HSE06@PBE predicts that the lead zirconium tin oxide Pb2ZrSnO6 (R3m) (at 2.5 GPa) has a computed band gap of 4.09 eV.
rigid-ion Morse (force field) gives rhombohedral barium titanium oxide (R3m) (+1.6% biaxial strain in the (0001) plane, other dimensions held) (remark: doubtful) an energy relative to the unstrained cell of 8.039 meV/atom and a mean in-plane stress, positive in tension of 6.053 GPa.
PBEsol gives Co1 Hg1 O1 Se1 (P3m1) (remark: not the ground state) a volume of 16.9 Å³/atom.
PBE predicts that spinel CdRh2O4 has a computed band gap of 0.77 eV.
PET-MAD-S 1.6 (machine-learned potential) gives Cd4 S1 Se1 Te2 (Pm) (+0.5% uniaxial strain along [010]) a volume of 31.1 Å³/atom.
r²SCAN gives Se1 Te3 W2 (P-6m2) (P3m1 order with 0% unlike pairs) (remark: doubtful: the gap is so narrow that the bands may be inverted) a hole mass (harmonic mean over directions) of 0.605 m_e.
r²SCAN+rVV10 predicts that the tin hafnium oxide SnHfO3 (R-3) (-3% biaxial strain in the (0001) plane) has a volume of 16.3 Å³/atom.
r²SCAN gives Zn2SeTe (P3m1) a volume of 25.6 Å³/atom.
PBE gives NiCu3 intermetallic (P4/mmm) a computed band gap of 0.00 eV. When Cu0.75Ni0.25 (alloy, Fm-3m) is measured, the band gap is 0 eV (metallic, no gap).
PBEsol predicts that BaSrTi2O6 (Fm-3m) (remark: without LO-TO splitting) has a top optical phonon of 788 cm-1.
optB88-vdW predicts that TaVC2 (P4/mmm) has a volume of 10.3 Å³/atom.
AM05 gives the titanium niobium nitride TiNbN2 (P4/mmm) (remark: doubtful: it includes the strain energy of another functional's geometry) an energy relative to the P2/m structure of 22.32 meV/atom.
PBE+U gives Gd1 Ge1 Pt2 Si1 (P4/nmm) a largest spin moment on one atom of 6.920 μB.
PET-OMat-S (machine-learned potential) gives Al2W3 (C2/m) an energy of formation of 0.01 eV/atom.
PET-MAD-S 1.6 (machine-learned potential) predicts that TiTaRu2 (P4/mmm) (-1% biaxial strain in the (110) plane) has a volume of 15.1 Å³/atom.
HSE06 gives a 2D slab of tungsten molybdenum sulfide WMoS4 (+1.5% uniaxial strain along a shortest lattice vector) an ionization energy of 6.26 eV.
r²SCAN gives the yttrium scandium gallium nitride YSc4GaN6 (Cmmm) (+0.8% biaxial strain in the (010) plane) a lattice constant a of 4.599 Å, a lattice constant b of 13.47 Å, a lattice constant c of 4.594 Å, a density of 4.932 g/cm³, a mean distance to the nearest neighbour of 2.215 Å and a shortest distance from Ga to its first shell of neighbours of 2.202 Å.
LDA gives Ge3 O8 Si1 (C2/m) (+2.25% uniaxial strain along [100]) a mean electron mass of 0.30 m_e.
CHGNet 0.3.0 (machine-learned potential) predicts that TiWO5 (Pmma) has a lowest optical phonon at the zone centre (negative if imaginary) of -383.5 cm⁻¹.
PBEsol gives BiScO3 (bismuth scandium oxide) (Pm-3m) an energy relative to the P4mm structure of 218.4 meV/atom.
PBE predicts that Mg3Zn3S5Se (P3m1) (-2.25% uniaxial strain along [11-20]) has a mean electron mass of 0.20 m_e.
PBE+U predicts that the magnesium nickel rhodium oxide Mg3NiRhO6 (R-3c) has an energy of formation of -1.97 eV/atom.
PBEsol predicts that fluorite TiO2 (Fm-3m) has a mean electron mass of 0.68 m_e. When TiO2 (anatase, I41/amd) is measured, the electron mass is 1 m_e (single crystal).
SevenNet-0 (machine-learned potential) predicts that melilite-type distrontium magnesium disilicate has an energy of formation of -3.03 eV/atom. Measurements on it find a formation enthalpy of -921.74 kcal/mol (298 K).
LDA gives Br1 Cl3 Ni2 (C2/m) (+1% biaxial strain in the (001) plane) a net moment of 0.67 μB/atom.
PBEsol predicts that K2Si4O9 (potassium tetrasilicate) (P-1) (-1.6% uniaxial strain along [100]) has a volume of 15.8 Å³/atom. Experimentally, unstrained K2Si4O9 (P63/m) has a volume of 12.00 Å³/atom (diffraction).
revTPSS gives CuAu-ordered GaAlN2 a hole mass (harmonic mean over directions) of 0.492 m_e.
PW91 predicts that Ag3Cd (Pnnm) (+0.5% biaxial strain in the (100) plane) has a density of states within about 0.2 eV of the Fermi level of 0.272 states/eV per atom.
PBE predicts that the barium hafnium niobium oxide Ba3HfNb2O9 (P4/mmm) (at 3 GPa) has a density of states within about 0.4 eV of the Fermi level of 0.168 states/eV per atom.
r²SCAN predicts that a sheet of TiBr2 (+2.4% uniaxial strain along a shortest lattice vector, other dimensions held) (remark: doubtful: the gap is so narrow that the bands may be inverted) has a hole mass (harmonic mean over directions) of 2.429 m_e.
PBE+D3(BJ) gives AgCuS (Cmcm) an elastic Debye temperature of 211.9 K.
HSE06@PBE gives Pb2HfZrO6 (P4/mmm) a computed smallest direct gap of 3.519 eV.